Compound; Symmetry; System; experiment; Method; Remark; Result
La2B; R-3m; -; -; PBEsol; -; "DOS within ~0.2 eV of EF 1.063 states/eV per atom; average electron speed at the Fermi level 3.292 10⁵ m/s"
Ru2CuPtO8; Immm; under biaxial strain of -1% in the (100) plane; -; r2SCAN; -; "DOS within ~0.4 eV of EF 0.581 states/eV per atom; energy relative to the unstrained structure 2.114 meV per atom; average of the two in-plane principal stresses (tension taken as positive) -3.385 GPa"
InAl4P5; R3m; -; -; PET-OMat-S (machine-learned potential); without LO-TO splitting; highest Γ-point phonon frequency 462 1/cm
TiRhCu; I4mm; -; -; r2SCAN-L; -; volume 14 Å^3/atom
CaCoS2O8; C2/m; -; -; r2SCAN+rVV10; -; calculated bandgap 1.8 eV
Fe2B; C2/m; -; Fe2B (tetragonal CuAl2-type, I4/mcm): ordered moment 1.9 μB (for Fe); PBEsol; -; "DOS within ~0.2 eV of EF 0.786 states/eV per atom; electron spin polarization in an energy window around EF -16.07 %; maximum site-projected spin moment 1.848 μ_B"
Rb2WOCl5; I4mm; -0.75% strain applied along the [001] axis; -; r2SCAN+D3(BJ); -; volume 26 Å^3/atom
PtGe2; Pnnm; +2% biaxial strain in the (001) plane, other dimensions held; -; PET-OMAD-S (machine-learned potential); -; frequency of the lowest Γ-point optical mode (negative values denote imaginary frequencies) 68.96 1/cm